VSi2 (I4/mmm) by r2SCAN => heat of formation -0.39 eV/atom; vs experiment: VSi2 (P6422): formation enthalpy = -112.4 kJ/mol (powder, high-temperature calorimetry)
NaLu$_{2}$AuO$_{4}$ (P-3m1) by r²SCAN+rVV10 => heat of formation -2.77 eV/atom
CsZnAs (P63/mmc) by r2SCAN => heat of formation -0.56 eV/atom
CeHSe (P6$_{3}$/mmc) by PBE => heat of formation -1.36 eV/atom
tetragonal Na2LiAsS4 (I-42m) by HSE06 => heat of formation -0.82 eV/atom
RbTlPbS2 (P21/m) by r²SCAN+rVV10 => heat of formation -0.82 eV/atom
Au$_{5}$Hg$_{2}$P$_{6}$ (C2/m) by r²SCAN+rVV10 => heat of formation -0.12 eV/atom
MgThI5Br (P1), no spin by r²SCAN+U => heat of formation -1.40 eV/atom